Calculated properties

When Hf3Ti2Co5As5 [R3m, no. 160] is calculated with DFT-r2SCAN, the V/N is 15.4 Å³/atom.

When GdMgN2 [R-3m] is calculated with DFT-PBE, the V/N is 13.2 Å³/atom.

When Pb2HgWO6 [C2, no. 5] is calculated with DFT-r2SCAN, the V/N is 16.2 Å³/atom.

When Ce3MnBi5 [P63/mcm, no. 193] is calculated with DFT-PBE, the V/N is 28.8 Å³/atom. When it is measured, the volume is 28.70 Å³/atom (193 K, diffraction).

When Mg2HgF6 [P-31m, no. 162] is calculated with DFT-HSE06, the V/N is 12.9 Å³/atom.

We ran DFT-r2SCAN on Sb2C6AsF9 [Pm, no. 6] and found that its V/N is 14.5 Å³/atom.

When NaCu4Sb2 [R-3m, no. 166] is calculated with r2SCAN+rVV10, the V/N is 18.5 Å³/atom.

When Li2ZnPb [Fm-3m, no. 225] is calculated with DFT-r2SCAN, the V/N is 17.8 Å³/atom.

We ran DFT-r2SCAN on Cs3K4Pb8 [R-3m, no. 166] and found that its V/N is 45.4 Å³/atom.

When La3RuC4 [Immm, no. 71] is calculated with DFT-PBE, the V/N is 16.3 Å³/atom.

When Li6NbPS8 [Pm, no. 6] is calculated with DFT-r2SCAN, the V/N is 20.8 Å³/atom.

We ran DFT-PBE on indium(III) tungstate [R3, no. 146] and found that its V/N is 21.3 Å³/atom. When In2W3O12 (Pbcn) is measured, the volume is 18.38 Å³/atom (diffraction).